First-principles data

Calculations on InAl3As4 (R3m) (-0.8% biaxial strain parallel to (0001)) with SevenNet-l3i5 (machine-learned potential) yield a volume of 24.9 Å³/atom. Calculations on HfVO4 (Cmmm) (external pressure of 8 GPa) with DFT (PBEsol) yield a volume of 10.7 Å³/atom. With DFT (PBE), we obtain for cubic PbMoO3 (external pressure of 2 GPa) a density of states within about 0.2 eV of the Fermi level of 0.422 states/eV per atom. Calculations on Fe5B2Si (I4/mcm) with DFT (PBEsol) yield a density of states within about 0.4 eV of the Fermi level of 0.872 states/eV per atom, a spin polarisation near the Fermi level of -40.41 % and a largest spin moment on one atom of 2.100 μB. Calculations on InGaN2 (P3m1) (+1.5% biaxial strain parallel to (0001)) with DFT (PBEsol) yield an energy relative to the unstrained cell of 5.192 meV/atom and a mean in-plane stress, positive in tension of 4.222 GPa. With DFT (PBEsol), we obtain for FeCoNi (Amm2) (+1.5% biaxial strain parallel to (001)) (remark: doubtful) an energy relative to the unstrained cell of 4.276 meV/atom. With DFT-LDA, we obtain for bcc Fe (Im-3m) (+1.5% biaxial strain in the (111) plane) a net magnetic moment of 2.24 μB/atom. When unstrained Fe (Im-3m) is measured, the saturation moment per atom is 2.22 μB (magnetization). With rev-vdW-DF2, we obtain for 1T-hafnium diselenide a volume of 24.8 Å³/atom. With rev-vdW-DF2, we obtain for TiSnTe4 (P2/m) a mean distance from the Sn site to its 6 nearest neighbours of 3.007 Å. With DFT (PBE), we obtain for L12 NbRh3 a lowest optical phonon at the zone centre (negative if imaginary) of 143.8 cm⁻¹. Calculations on Y2GaP3 (P-6m2) with PET-OMAD-S (machine-learned potential) (remark: without LO-TO splitting) yield a highest zone-center phonon frequency of 292 cm-1. With DFT-LDA, we obtain for GeBiSbSe4 (I-4m2) a density of 6.682 g/cm³, a mean distance to the nearest neighbour of 2.790 Å, a lattice constant a of 5.675 Å, a lattice constant c of 11.10 Å and a mean distance from the Se site to its first shell of neighbours of 2.831 Å. Calculations on Zn2HgSeTe2 (P3m1) with rSCAN (remark: doubtful: it includes the strain energy of another functional's geometry) yield a formation energy of -0.44 eV/atom. Calculations on MgHgH3F (Amm2) with DFT (r2SCAN) yield a formation energy of -0.59 eV/atom. With DFT (PBEsol), we obtain for K2AgFeF6 (Fm-3m) a computed band gap of 0.27 eV. With DFT (PBEsol), we obtain for SbNbCl4I4 (Pmmm) (remark: doubtful: it includes the strain energy of another functional's geometry) a formation energy of -0.82 eV/atom. With DFT (PBEsol), we obtain for stannite Cu2CdSnTe4 (external pressure of 1.5 GPa) a change in volume of -2.709 %. Calculations on a two-dimensional crystal of ZrTiSnSe6 (ε_biax = +1.2% in plane) with DFT (r2SCAN) yield an energy relative to the unstrained cell of 2.908 meV/atom and a mean in-plane stress, positive in tension of 0.932 N/m. With DFT (PBEsol), we obtain for YScGa2N4 (R-3m) a bulk modulus of 201 GPa. With DFT-LDA, we obtain for In2CrO6 (P-31m) (ε_[0001] = +3%, uniaxial) a computed band gap of 0.59 eV. With DFT (PBE), we obtain for Hf3TiN4 (Pm-3m) a volume of 11.3 Å³/atom. Calculations on a sheet of LiGaTe2 with DFT (PBEsol) (remark: doubtful) yield a density of states within about 0.2 eV of the Fermi level of 0.288 states/eV per atom. Calculations on WMoS2Te2 (P-6m2) with DFT-LDA yield a shear modulus (Hill average) of 41.16 GPa, a Young's modulus (Hill average) of 100.8 GPa, an elastic constant C11 of 184.1 GPa, an elastic constant C12 of 64.24 GPa, an elastic constant C13 of 16.17 GPa and an elastic constant C33 of 70.10 GPa. With DFT (PBE), we obtain for W3MoO12 (R-3) (remark: doubtful) a mean electron effective mass of 0.23 m_e. Calculations on TiBiFe2O6 (R3) (-3% biaxial strain parallel to (11-20)) with DFT (PBEsol) yield a net magnetic moment of 0.01 μB/atom. With LAK, we obtain for GaB3N3As (Pmm2) a computed band gap of 0.00 eV. With PET-MAD-S 1.6 (machine-learned potential), we obtain for Sn3GeSi2N8 (Pm) (-3.6% biaxial strain parallel to (001), zero out-of-plane strain) an energy relative to the unstrained cell of 30.22 meV/atom and a mean in-plane stress, positive in tension of -10.95 GPa. Calculations on GaSc3O6 (R-3) with DFT (PBE) yield a lowest optical phonon at the zone centre (negative if imaginary) of 159.7 cm⁻¹, a mean electronic relative permittivity of 4.513, a long-wavelength refractive index (mean over directions) of 2.124 and a birefringence (extraordinary less ordinary index) of -0.110. With DFT (PBEsol), we obtain for ZrTi3O8 (Pmmm) a formation energy of -3.19 eV/atom. Calculations on wurtzite boron phosphide with MS2 yield an elastic constant C33 of 486.8 GPa and an elastic constant C44 of 146.4 GPa. Calculations on rhombohedral barium titanate (R3m) (ε_[0001] = +1%, uniaxial) with DFT (PBEsol) yield a computed smallest direct gap of 3.112 eV. Measurements on unstrained BaTiO3 (tetragonal, P4mm) find a smallest direct gap of 3.13 eV (single crystal, 298 K, from k^2 extrapolation, optical absorption edge). With DFT (PBEsol), we obtain for Ga2AlP3 (P63mc) a hole mass (harmonic mean over directions) of 0.293 m_e.